DFT results

Cu₄InGa₃O₈ in P3̄m1, trigonal (-1% equibiaxial strain in (101̄0)) was studied in GGA-PBEsol, where its c equals 22.78 Å, its crystallographic density Dx equals 6.382 g/cc, its mean nearest-neighbor separation equals 1.876 Å, its minimum distance from O to its nearest neighbors equals 1.820 Å, its d_max from O to its first coordination shell equals 2.029 Å and its strain perpendicular to the (101̄0) plane equals 0.982 %. 3R-gallium(II) selenide (-2% equibiaxial strain in (0001)) was studied in r²SCAN+D3(BJ) (remark: doubtful), where its c equals 24.34 Å and its strain perpendicular to the (0001) plane equals 1.050 %. In experiments on unstrained GaSe (3-layer polytype, R3m), a = 3.75, c = 24 Å. GeSi5N8 in I-4 (-2% biaxial strain in the (110) plane) was studied in r2SCAN meta-GGA, where its c equals 6.403 Å, its crystallographic density Dx equals 4.043 g/cc, its mean nearest-neighbor separation equals 1.727 Å, its minimum distance from Si to its nearest neighbors equals 1.705 Å, its d_max from Si to its first coordination shell equals 1.754 Å and its strain perpendicular to the (110) plane equals 1.083 %. Within GGA-PBE, silicon dioxide in P6₂22, hexagonal (-1.5% equibiaxial strain in (101̄0)) is found to have a c of 5.504 Å, a crystallographic density Dx of 2.408 g/cc, a mean nearest-neighbor separation of 1.617 Å, a minimum distance from O to its nearest neighbors of 1.614 Å, a d_max from O to its first coordination shell of 1.619 Å and a strain perpendicular to the (101̄0) plane of 1.511 %. When unstrained SiO2 (β-quartz, P6222) is measured, a = 4.999, c = 5.459 Å and the density is 2.53 g/cm³.